Computed values

trigonal Hf2Ti2AlN3 [No. 164] (at 8 GPa) was studied in PET-OMat-S (machine-learned potential), where its volume equals 12.1 Å³/atom.

CaCoO3 [Pm-3m] was studied in PBEsol, where its volume equals 10.2 Å³/atom.

dyscrasite (Ag3Sb) [No. 25] was studied in PBEsol, where its volume equals 18.9 Å³/atom. In experiments on Ag3Sb (Pmm2), the volume is 18.93 Å³/atom (diffraction).

B1 lead selenide (+2% biaxial strain in the (111) plane) was studied in PBE, where its volume equals 30.6 Å³/atom. Experimentally, unstrained PbSe (Fm-3m) has a volume of 28.71 Å³/atom (diffraction).

Within r2SCAN, GaIn3Sb4 [Amm2] (+1.2% uniaxial strain along [010]) is found to have a volume of 33.8 Å³/atom.

tetragonal InTe [I4/mcm] was studied in PBE, where its volume equals 33.9 Å³/atom. When InTe (Fm-3m) is measured, the volume is 29.22 Å³/atom (diffraction).

Within PBEsol, ScInN2 [P2/m] is found to have a volume of 11.9 Å³/atom.

Within PET-MAD-S 1.6 (machine-learned potential), monoclinic SrTaNb2C6 [No. 8] is found to have a volume of 12.5 Å³/atom.

Within PBE, orthorhombic YNiGaAl2 [No. 62] is found to have a volume of 17.5 Å³/atom.

Within PET-OMat-S (machine-learned potential), monoclinic ordered InP0.75As0.25 [No. 8] is found to have a volume of 27.2 Å³/atom.

Within PBEsol, ZrNb2N3 [Immm] (+1% biaxial strain in the (001) plane) is found to have a volume of 11.0 Å³/atom.

monoclinic germanium dioxide [No. 15] was studied in r2SCAN, where its volume equals 15.4 Å³/atom. Experiment gives GeO2 (P42/mnm) a volume of 9.22 Å³/atom (diffraction).

cubic V2GaO4 [No. 227] was studied in LDA, where its volume equals 9.7 Å³/atom.

Within LDA, monoclinic Ga4N3As [No. 8] is found to have a volume of 13.6 Å³/atom.

AlP3N4 [Imm2] was studied in PBE+D3(BJ), where its volume equals 10.0 Å³/atom.

Within rev-vdW-DF2, Mo3WS8 [Imm2] (+2% biaxial strain in the (010) plane) is found to have a volume of 18.5 Å³/atom.

GeSiO4 [I41md] (-0.5% biaxial strain in the (001) plane) was studied in PBEsol, where its volume equals 8.6 Å³/atom.

Within PBEsol, orthorhombic CuScF4 [No. 65] (at 1 GPa) is found to have a volume of 13.1 Å³/atom.

Within PBEsol, B20 RuGe [P213] is found to have a volume of 14.2 Å³/atom.

Within SevenNet-0 (machine-learned potential), tetragonal FeMn2CSn [No. 123] (at 2 GPa) is found to have a volume of 11.8 Å³/atom.

Within LDA, orthorhombic GeBi2SeTe3 [No. 44] is found to have a volume of 30.7 Å³/atom.

Within LDA, w-boron nitride (+3% uniaxial strain along [0001]) is found to have a volume of 5.9 Å³/atom. Experimentally, unstrained BN (F-43m) has a volume of 5.91 Å³/atom (diffraction).

Within AM05, tetragonal Cs2SnBr4Cl2 [No. 139] is found to have a volume of 37.1 Å³/atom.

Within PBEsol+D3, rhombohedral BiSbS3 [No. 160] is found to have a volume of 23.9 Å³/atom.

Within PBE+D3(BJ), P-gold(I) bromide (-2% uniaxial strain along [100]) is found to have a volume of 27.2 Å³/atom. Measurements on unstrained AuBr (P42/ncm) find a volume of 28.02 Å³/atom (diffraction).

Within r2SCAN+SOC, tetragonal thorium diarsenide [No. 129] is found to have a volume of 24.2 Å³/atom. In experiments on ThAs2 (P4/nmm), the volume is 23.86 Å³/atom (diffraction).

Within PBEsol, rhombohedral ordered In0.5Al1.5O3 [No. 148] is found to have a volume of 9.6 Å³/atom.

Within PBE, tetragonal ordered In0.6Ga0.4P [No. 119] (-1.2% uniaxial strain along [100]) is found to have a volume of 24.0 Å³/atom.

wurtzite gallium phosphide [No. 186] was studied in PBEsol, where its volume equals 20.1 Å³/atom. In experiments on GaP (F-43m), the volume is 20.24 Å³/atom (diffraction).

Within LDA, cubic perovskite AlLaO3 (+3% uniaxial strain along [110]) is found to have a volume of 10.7 Å³/atom. Experiment gives unstrained AlLaO3 (Pm-3m) a volume of 11.11 Å³/atom (diffraction).

tetragonal perovskite lead titanate (+2% biaxial strain in the (001) plane) was studied in PET-OMat-S (machine-learned potential), where its volume equals 13.9 Å³/atom. Experiment gives unstrained PbTiO3 (P4mm) a volume of 12.68 Å³/atom (298 K, diffraction).

tetragonal TiCu2Al [No. 123] was studied in PBE, where its volume equals 14.1 Å³/atom. In the lab, TiCu2Al (Fm-3m) shows a volume of 13.66 Å³/atom (diffraction).